First-principles data

Q: What does r2SCAN shifted to the HSE06 gap + SOC give for orthorhombic Rb2TlCl3 (Immm)?
A: The n (E ∥ a, λ = 589 nm) is 1.76, the refractive index along the b axis at 589 nm is 1.80 and the c-axis refractive index at 589 nm is 1.76.

Task: estimate the r2SCAN+U+rVV10 result for rhombohedral CsBe2VCl8 (R-3).
Answer: magnitude of e²qQ/h at the Be site 0.425 MHz, max. NQR freq. (Be) 0.213 MHz, principal component of the electric field gradient at the vanadium site 7.04 ×10²¹ V/m², V quadrupolar asymmetry parameter ηQ 0.00, magnitude of e²qQ/h at the V site 8.85 MHz and max. NQR freq. (V) 1.90 MHz

Experimentally, C5H11N (P21/c) has a volume of 8.03 Å³/atom (150 K, diffraction).
Q: What does r2SCAN+rVV10 give for monoclinic C5H11N (P2_1/c)?
A: The volume is 7 Å³ per atom.

Q: What does r²SCAN give for tetragonal Au2PtIn (P4/mmm)?
A: The average Bader charge of Au is -0.27 e, the average Bader charge of Pt is -0.47 e and the average Bader charge of In is 1.01 e.

Q: What does r²SCAN give for trigonal Rb3BiPa2O9 (P-3m1)?
A: The enthalpy of formation is -2.7 eV atom⁻¹.

Task: estimate the r²SCAN result for tetragonal CeIrGe3 (I4mm).
Answer: shear modulus G 51.8 GPa, tensile modulus 134 GPa, negative ratio of transverse to axial strain 0.30, D_calc 9.30 g/cm³, modulus of hydrostatic compression 111 GPa and A^U 0.15

Q: What does r²SCAN give for tetragonal NiRh2ZnC (P4/mmm)?
A: The bulk resistivity times mean free path along the axis where the product is largest is 50.3 ×10⁻¹⁶ Ω m².

Task: estimate the r²SCAN result for tetragonal Sr2MgAg4In3 (P-4m2).
Answer: imaginary dielectric function ε2 (interband only) at 0.5 eV 80, imaginary dielectric function ε2 (interband only) at 0.75 eV 35, imaginary dielectric function ε2 (interband only) at 1 eV 25, imaginary dielectric function ε2 (interband only) at 1.25 eV 20, imaginary dielectric function ε2 (interband only) at 1.5 eV 21 and imaginary dielectric function ε2 (interband only) at 2 eV 8.2

Q: What does r²SCAN give for hexagonal CaRu2 (P6_3/mmc)?
A: The net magnetization is 0.3 μB per atom.

Task: estimate the r²SCAN result for rhombohedral LaZnAsN (R3m).
Answer: principal component of the electric field gradient at the lanthanum site 17.7 ×10²¹ V/m², La quadrupolar asymmetry parameter ηQ 0.00, magnitude of e²qQ/h at the La site 88.3 MHz, max. NQR freq. (La) 18.9 MHz, principal component of the electric field gradient at the zinc site -8.64 ×10²¹ V/m² and Zn quadrupolar asymmetry parameter ηQ 0.00

Q: What does r2SCAN+rVV10 give for hexagonal FrMgI3 (P6_3/mmc)?
A: The me* in the ab plane is 0.51 m₀ and the electron effective mass along [001] is 0.39 m₀.

Q: What does r²SCAN give for CoRh4Pt (P4/mmm)?
A: The plasma frequency ωp is 6.34 eV, the rms band velocity at the Fermi level is 3.89 ×10⁵ m/s, the interconnect figure of merit ρλ is 5.43 ×10⁻¹⁶ Ω m², the plasma frequency along the direction where it is lowest is 5.44 eV, the maximum Drude plasma frequency is 6.74 eV and the ρλ along the most favorable axis is 4.71 ×10⁻¹⁶ Ω m².

Q: What does r2SCAN+U give for monoclinic Rb2Ni3F8 (C2/m)?
A: The enthalpy of formation is -2.5 eV atom⁻¹.

Q: What does r²SCAN give for tetragonal UMn2Ge2 (I4/mmm)?
A: The Fermi-level density of states is 0.67 per eV per atom.

Q: What does r2SCAN+rVV10 give for triclinic C14H14Au2Cl2FeO2 (P-1)?
A: The principal component of the electric field gradient at the iron site is 9.70 ×10²¹ V/m² and the Fe quadrupolar asymmetry parameter ηQ is 0.59.

Q: What does r2SCAN shifted to the HSE06 gap give for rhombohedral Li2AgScF6 (R3)?
A: The no(589 nm) is 1.54 and the c-axis refractive index at 589 nm is 1.53.

Q: What does HSE give for monoclinic Na3Sr2MoO6 (C2/m)?
A: The computed smallest direct gap is 1.82 eV.

Q: What does r2SCAN + SOC give for C7H12Ag3N3O6S (P-1)?
A: The spin-orbit-induced spin splitting in the valence band is 0.00 meV, the spin-splitting coefficient αVB is 0.00 eV Å, the conduction-electron spin splitting is 0.00 meV and the conduction-band spin-splitting constant α is 0.00 eV Å.

Task: estimate the r²SCAN result for monoclinic Ba3Ga2 (C2/c).
Answer: enthalpy of formation -0.4 eV atom⁻¹

Task: estimate the r²SCAN result for hexagonal LiAtO3 (P6_3).
Answer: me* in the ab plane 0.58 m₀ and electron effective mass along [001] 0.66 m₀

Q: What does r²SCAN give for orthorhombic MgAg4Sn (Cmmm)?
A: The Ag 4d orbital occupancy per atom is 9.9, the Ag 4d-band center vs. EF (occupied states) is -5.12 eV, the Sn 5s orbital occupancy per atom is 1.7, the Sn 5s-band center vs. EF (occupied states) is -7.63 eV, the Sn 5p orbital occupancy per atom is 3.6 and the Sn 5p-band center vs. EF (occupied states) is -3.25 eV.

Task: estimate the r2SCAN+rVV10 result for orthorhombic Sr2TlN (Cmcm).
Answer: reflection dip wavelength λ_dip 550 nm and reflectance R(λ_dip) 34 %

Q: What does r²SCAN give for tetragonal BaNiRhP2 (I-4m2)?
A: The PDOS(EF) of barium 5d orbitals per eV per atom of Ba is 0.54, the PDOS(EF) of nickel 3d orbitals per eV per atom of Ni is 0.94, the PDOS(EF) of rhodium 4d orbitals per eV per atom of Rh is 0.94 and the PDOS(EF) of phosphorus 3p orbitals per eV per atom of P is 0.53.

Q: What does r²SCAN give for ScAu3 (I4/mmm)?
A: The shortest Au–Au bond length is 2.92 Å and the first-neighbor distance r(Sc–Au) is 2.92 Å.